Calculated properties

Measurements on CoFe (Pm-3m) find a volume of 11.66 Å³/atom (diffraction). Calculations on α′-CoFe with GGA-PBEsol yield a volume per atom of 11.0 Å³ per atom.

With PBE+D3(BJ), we obtain for Mg2 Nb1 Te2 [P63/mmc, #194] a volume per atom of 23.6 Å³ per atom.

With GGA-PBE, we obtain for C1 N2 Ta2 W1 [Amm2, #38] (under uniaxial strain of +1.5% in the [010] direction) a volume per atom of 11.6 Å³ per atom.

Calculations on Al1 Cu2 Ni1 [P2/m, #10] with GGA-PBE yield a volume per atom of 12.1 Å³ per atom.